Simulation summary

[PBE] Hf2O8TiZr (space group P-42m, no. 111): average volume per atom = 10.8 Å3/atom
[SevenNet-0 (machine-learned potential)] Bi2Ge2SSeTe3 (space group Cm, no. 8): average volume per atom = 31.2 Å3/atom
[LDA] Al4As3P (space group P-43m, no. 215): average volume per atom = 21.9 Å3/atom
[MACE-MPA-0+D3(BJ) (machine-learned potential)] LaOS (space group Cmce, no. 64): average volume per atom = 19.1 Å3/atom [measured: volume 19.43 Å³/atom (diffraction)]
[PBE] BIn2 (space group Pnnm, no. 58): average volume per atom = 19.6 Å3/atom
[SevenNet-0 (machine-learned potential)] Bi2VSbO8 (space group P-1): average volume per atom = 13.4 Å3/atom
[PBE] Au2Ca2Pb (space group P4/mbm, no. 127): average volume per atom = 25.8 Å3/atom [measured: volume 24.72 Å³/atom (293 K, diffraction)]
[PBEsol] IrNa4O4 (space group I4/m, no. 87): average volume per atom = 13.1 Å3/atom
[PBE+D3(BJ)] 3R-NbS2 (space group R3m): average volume per atom = 18.5 Å3/atom
[MACE-MPA-0 (machine-learned potential)] O8Ti3Zr (space group I-42m, no. 121): average volume per atom = 10.8 Å3/atom
[PBEsol] BiIn2Sb (space group P2_1/m, no. 11): average volume per atom = 28.4 Å3/atom
[PET-OMAD-S (machine-learned potential)] Al2As2GaP (space group Imm2, no. 44): average volume per atom = 22.0 Å3/atom
[PBEsol] Li (space group Im-3m): average volume per atom = 20.4 Å3/atom [measured: volume 21.61 Å³/atom (293 K, diffraction)]
[PBEsol] Fe2NiPt5 (space group I4/mmm, no. 139): average volume per atom = 13.8 Å3/atom
[PBEsol] Cd3S2Se (space group Cmc2_1, no. 36): average volume per atom = 25.7 Å3/atom
[PBEsol] Si4VW (space group Cmmm, no. 65): average volume per atom = 13.1 Å3/atom